Simulation summary

In experiments on NbSi2 (P6422), the shear modulus is 153.2 GPa (single crystal, resonant ultrasound spectroscopy), the Young's modulus is 362.8 GPa (single crystal, resonant ultrasound spectroscopy), the C11 is 380.2 GPa (single crystal, resonant ultrasound spectroscopy), the C12 is 75.9 GPa (single crystal, resonant ultrasound spectroscopy) and the C13 is 88.3 GPa (single crystal, resonant ultrasound spectroscopy). Within r²SCAN, hexagonal niobium disilicide is found to have a density of states within about 0.2 eV of the Fermi level of 0.352 states/eV per atom, a shear modulus (Hill average) of 152.0 GPa, a Young's modulus (Hill average) of 357.5 GPa, an elastic constant C11 of 368.2 GPa, an elastic constant C12 of 68.08 GPa and an elastic constant C13 of 81.81 GPa.
In3Te4 (R-3m, rhombohedral) was studied in r²SCAN, where its density of states within about 0.2 eV of the Fermi level equals 0.192 states/eV per atom.
Within AM05, Ta2Se3 (P2_1/m, monoclinic) (+1% [100] uniaxial strain) is found to have a density of states within about 0.2 eV of the Fermi level of 0.425 states/eV per atom.
Ag5Pt4Ni (Pmmm) was studied in HSE, where its density of states within about 0.2 eV of the Fermi level equals 0.290 states/eV per atom, its spin polarisation near the Fermi level equals -1.61 % and its largest spin moment on one atom equals 0.968 μB.
Ag8Co (I4/mmm, tetragonal) was studied in GGA-PBEsol (remark: not the ground state), where its density of states within about 0.2 eV of the Fermi level equals 0.596 states/eV per atom, its spin polarisation near the Fermi level equals -55.33 %, its shear modulus (Hill average) equals 32.35 GPa, its Young's modulus (Hill average) equals 89.19 GPa, its elastic constant C11 equals 182.7 GPa and its elastic constant C12 equals 76.17 GPa.
WC2 (R-3m) (on the lattice of WB2) was studied in LDA, where its density of states within about 0.2 eV of the Fermi level equals 0.310 states/eV per atom and its mean Fermi velocity equals 7.920 10⁵ m/s.
Within WC+SOC, ZrHg2Sb (I-4m2, tetragonal) (biaxially strained by -1.6% in the (001) plane) is found to have a density of states within about 0.2 eV of the Fermi level of 0.490 states/eV per atom and a mean Fermi velocity of 4.451 10⁵ m/s.
Within BLYP, Ti2IrPtNi2Ga2 (P-4m2, tetragonal) (lattice fixed to that of Ti2IrPtNi2Al2) is found to have a density of states within about 0.2 eV of the Fermi level of 0.839 states/eV per atom.
SrLi2Ag (Cmcm, orthorhombic) was studied in GGA-PBEsol (remark: doubtful), where its density of states within about 0.2 eV of the Fermi level equals 0.476 states/eV per atom.
CsRbZn2Bi2 (P4mm, tetragonal) was studied in HSE, where its density of states within about 0.2 eV of the Fermi level equals 0.124 states/eV per atom.
Within GGA-PBEsol, Mg2HgSnSe4 (Pmm2, orthorhombic) is found to have a density of states within about 0.2 eV of the Fermi level of 0.189 states/eV per atom, a shear modulus (Hill average) of 29.16 GPa, a Young's modulus (Hill average) of 75.70 GPa, a Poisson's ratio (Hill average) of 0.298, a longitudinal speed of sound in a polycrystal of 4.019 km/s and a transverse speed of sound in a polycrystal of 2.156 km/s.
Within optPBE-vdW, Sc4RuCo (P4/mmm) is found to have a density of states within about 0.2 eV of the Fermi level of 0.684 states/eV per atom, a spin polarisation near the Fermi level of 5.25 % and a largest spin moment on one atom of 0.816 μB.